DFT results

compound, symmetry, case, method, remark, "calculated direct gap Eg,dir [eV]", observed
Hf3ZrO8, P-4m2, -1.6% biaxial strain in the (100) plane, AM05, -, 4.190, -
trigonal Ge₅Si₃, P3m1, P = 4 GPa, HSE, -, 1.083, -
trigonal Ga₂AlP₃, P3m1, under uniaxial strain of -1% in the [0001] direction, PBE0@PBE, -, 3.380, -
monoclinic In₂YAl₃N₆, Cm, -, LDA, -, 1.740, -
Ba2OCl2, Cmmm, -, RPBE, -, 3.286, -
orthorhombic NaZnF₃, Pnma, biaxially strained by +1.5% in the (001) plane, GGA-PBEsol, -, 3.649, -
tetragonal BaSrHf₂O₆, I4̄2m, -, PBEsol0, -, 6.031, -
Ga2AlN3, Imm2, -, HSE06@PBE, -, 3.555, "Ga2AlN3 (alloy, P63mc): band gap 4.09 eV (film, photoluminescence peak)"
PdPtSe4O10, P-1, -, PBE0@PBE, -, 3.002, -
trigonal Li₃LaBi₂, P3̄m1, -, RPBE, -, 0.759, -
SnSb2S2Te2, -, "sheet, -1% biaxial strain in its plane", HSE06@PBE, -, 0.557, -
rhombohedral B₂NP, R3m, -, WC, doubtful: the gap is so narrow that the bands may be crossed or inverted, 1.341, -